{"formula": "TiPtNi2Si4", "sg": "Pm, No. 6", "xc": "PET-OMat-S (machine-learned potential)", "bulk modulus B0 [GPa]": 150}
{"formula": "fcc Co", "xc": "LDA", "bulk modulus B0 [GPa]": 273, "measured": "bulk modulus 182 GPa (300 K)"}
{"formula": "ErTaC2", "sg": "R-3m, No. 166", "xc": "SevenNet-0 (machine-learned potential)", "bulk modulus B0 [GPa]": 195}
{"formula": "rock-salt InSb", "sg": "Fm-3m, No. 225", "xc": "LDA", "bulk modulus B0 [GPa]": 60, "measured": "InSb (zincblende, F-43m): bulk modulus 47.4 GPa"}